monoclinic Ag$_2$HgSnTeSe$_3$ in Cm (start: HSE06) was studied in G0W0 from HSE06, where its least direct gap by G0W0 from HSE06 equals 0.32 eV and its excess of the least direct gap over the band gap by G0W0 from HSE06 equals 0.00 eV. In4GeSb2Te in I-42m was studied in r2SCAN, where its volume equals 34.0 Å³/atom. Within r2SCAN, the (110) surface plane of orthorhombic Pd$_3$Ag$_4$ in Immm (remark: on (110), next to Ag and Pd) is found to have a barrier to splitting gaseous O2 in r2SCAN of 0.38 eV, a barrier to splitting adsorbed O2 in r2SCAN of 1.059 eV, a transition-state energy for splitting O2 in r2SCAN of 0.38 eV and an energy of O2's fragments side by side in r2SCAN of -0.88 eV. Within RPA, on RPBE's structures, the (111) surface plane of cubic ZrPd$_3$ in Pm$\bar{3}$m (sites: 2) is found to have an adsorption energy of H in the RPA of -0.56 eV, an adsorption energy of CO in the RPA of -0.68 eV and an adsorption energy of H less that of CO in the RPA of 0.12 eV. The (20$\bar{2}$1) surface plane of hexagonal ThRu$_3$Si$_2$ in P6/mmm was studied in r2SCAN, where its surface energy equals 1.91 J/m2. CrSnAsO6 in P42nm was studied in r2SCAN+U, where its energy of a vacancy of O in a face equals 2.13 eV. Within r2SCAN, cubic HfZr$_3$O in Pm$\bar{3}$m is found to have a volume of 18.6 Å³/atom. The (20$\bar{1}$) surface plane of monoclinic Y$_2$PtGe in P2$_1$/m was studied in r2SCAN, where its work function equals 3.32 eV. Within r2SCAN+rVV10, SnHgNa2Te4 in I-4, #82 is found to have a volume of 37.3 Å³/atom. hexagonal LuYO$_3$ in P6$_3$/mmc was studied in r2SCAN, where its shear modulus equals 67 GPa and its Young's modulus equals 176 GPa. Within RPBE, the (010) surface plane of monoclinic InSbSe in Pm is found to have an adsorption energy of O by RPBE of 0.97 eV, an adsorption energy of CO by RPBE of -0.07 eV and an adsorption energy of O less that of CO by RPBE of 1.04 eV. The (10-1) surface of Zn8Ge4Si4SbP15 in P1 was studied in r2SCAN, where its surface energy equals 0.98 J/m2. The (001) surface of NiGaAlO4 in Imma was studied in r2SCAN (remark: may be polar), where its surface energy equals 1.96 J/m2. trigonal Sn$_2$Sb$_2$Te$_5$ in P$\bar{3}$m1 was studied in HSE06, where its complexity factor of the holes in HSE06 equals 5.8, its hole mass in HSE06, in the lightest direction equals 0.23 mₑ, its hole mass in HSE06, in the heaviest direction equals 0.99 mₑ, its least vertical distance from the holes' band to the next, near its edge, in HSE06 equals 0.24 eV, its assured complexity factor of the holes in HSE06 equals 5.8 and its assured density-of-states mass of the holes in HSE06 equals 1.02 mₑ. cubic Ba$_2$ZrTiO$_6$ in Fm$\bar{3}$m was studied in r2SCAN, where its net moment equals 0.00 μB/atom. In the lab, SrAl2O4 (P21) shows an optical gap of 6.5 eV (onset of fundamental absorption in VUV spectra). Within HSE06, SrAl2O4 in P21/c is found to have a calculated least direct gap of 6.16 eV. Within RPBE, the (100) surface of AgAu2InSb2 in Cmcm (remark: relaxed again to a volume 8% larger than its try's) is found to have an adsorption energy of H by RPBE of 0.31 eV, an adsorption energy of S by RPBE of 0.10 eV and an adsorption energy of H less that of S by RPBE of 0.21 eV. orthorhombic Hf$_3$Pd$_4$P$_3$ in Pnma was studied in r2SCAN, where its density equals 11.28 g/cm³, its energy above competing phases equals 26 meV/atom, its cohesive energy equals 5.59 eV/atom and its states at Fermi level equals 0.43 per eV per atom. The (100) surface plane of orthorhombic LaSb$_2$ in Cmce was studied in r2SCAN+rVV10, where its surface energy equals 0.79 J/m2. stannite CuZn$_2$InSe$_4$ was studied in r2SCAN+rVV10, where its surface energy of the lowest termination of (001) equals 0.642 J/m². Within r2SCAN+rVV10, LaAuZnAs2 in Cm is found to have a volume of 22.2 Å³/atom. Within r2SCAN, hexagonal Fe$_7$Ir in P$\bar{6}$m2 is found to have a volume of 12.6 Å³/atom. The (100) surface of Pb3Ti2O7 in I4/mmm (atoms: as cut, against: Si) was studied in r2SCAN+rVV10, where its semilocal ionisation energy equals 4.79 eV and its semilocal electron affinity equals 3.02 eV. trigonal CoPdSb$_2$ in P$\bar{3}$m1 was studied in r2SCAN, where its net moment equals 0.00 μB/atom. The (0001) surface of Hf2CBi in P63/mmc was studied in r2SCAN, where its adsorption energy of whole H2O in r2SCAN equals -1.05 eV. Within HSE06, In2SnTe in I-42d is found to have a calculated least direct gap of 0.34 eV. Experimentally, Sr2NiWO6 (I4/m) has a band gap of 3.17 eV (powder, diffuse reflectance). Within HSE06, tetragonal Sr$_2$NiWO$_6$ is found to have a calculated band gap of 4.31 eV. Within HSE06, monoclinic SrWN$_3$ in P2$_1$/c is found to have a calculated least direct gap of 2.17 eV and a calculated band gap with spin-orbit coupling of 2.17 eV. Within r2SCAN, the (010) surface plane of orthorhombic Ta$_3$S$_2$ in Aem2 is found to have a surface energy of 0.22 J/m2. Within the study of a defect in HSE06 (with r2SCAN's lattice and size correction), a Cr-for-Al substitution in monoclinic Cu$_2$Al$_2$Se$_3$S in C2 is found to have a defect's donor level by HSE06, below the conduction-band bottom of 2.43 eV, a defect's acceptor level by HSE06, above the valence-band top of 0.86 eV and a defect's deepest level by HSE06, from the nearer band edge of 0.86 eV. The (001) surface plane of orthorhombic MnIr$_2$ in Cmcm was studied in r2SCAN, where its surface energy equals 2.20 J/m2. Within r2SCAN+rVV10, a neutral Hg vacancy in Hg3BeSe4 in I-42m (Hg-rich) is found to have a defect formation energy of 1.81 eV.